First-principles data

bismuth gallium molybdenum sulfide Bi8Ga16MoS31 (P1, #1); r2SCANh; V/N 24.6 Å^3/atom
calcium nickel silicide CaNi2Si3 (C2/m, #12); r2SCAN meta-GGA; theoretical density 4.61 g/cc; ΔE vs. competing phases 54 meV atom⁻¹; E_coh 4.76 eV/atom; electronic density of states at the Fermi level N(EF) 0.24 per eV per atom
lanthanum platinum gallium silicide La2Pt3GaSi4 (Ibam, #72), (101) surface; r2SCAN meta-GGA; workfunction 3.86 eV
barium terbium palladium oxide BaTb2PdO5 (P4/mbm, #127); r2SCAN meta-GGA; V/N 14.0 Å^3/atom [experiment: volume 14.06 Å³/atom (diffraction)]
tantalum cobalt aluminum carbide Ta3CoAl2C (Fd-3m, #227), (111) surface; r2SCAN meta-GGA (remark: on the Ta side of (111), N next to Ta, H to Co and Ta); r2SCAN activation energy for dissociation of adsorbed NH3 0.64 eV; DFT-r2SCAN energy of side-by-side NH3 dissociation products -2.18 eV; energy of the NH3 dissociation transition state with the r2SCAN functional -0.688 eV
magnesium chloride MgCl6 (P-1, #2); r2SCAN+U, scaled to measurement; r2SCAN+U-derived photon energy of Mn(II) emission 1.57 eV
Ga15Ge4RhSb8Te4(311) slab (Cm, #8); r2SCAN+rVV10; surface energy 0.72 J/m^2
Ba2CdAs2 (Cmc21); HSE06+D3; calculated electronic band gap 1.18 eV
titanium aluminum nitride Ti3AlN (Cmcm, #63), (011) surface; DFT-LDA; surface energy 2.32 J/m^2
As2Fe2MgO9 (Pnma, #62); r2SCAN+U; theoretical density 4.13 g/cc; ΔE vs. competing phases 66 meV atom⁻¹
La-Ni-Ir compound La2Ni3Ir (R-3m, #166), (02-21) surface, no spin; r2SCAN meta-GGA; surface energy 1.22 J/m^2
inverse trirutile Mn2O6Te (P4_2/mnm, #136); r2SCAN+rVV10; theoretical density 5.74 g/cc [experiment: density 5.72 g/cm³ (trirutile, powder, X-ray density)]
HfIrCu (Cmcm), (101) surface; r2SCAN meta-GGA; workfunction 4.32 eV
Cs2PtAs2 (Cmcm), (010) surface; r2SCAN meta-GGA; surface energy 0.18 J/m^2
Cd15MnN32Si16 (P1, #1); HSE06 hybrid DFT; calculated electronic band gap 2.72 eV
manganese zirconium selenide Mn2ZrSe6 (P-3m1, #164); r2SCAN+rVV10; enthalpy of formation -0.96 eV/atom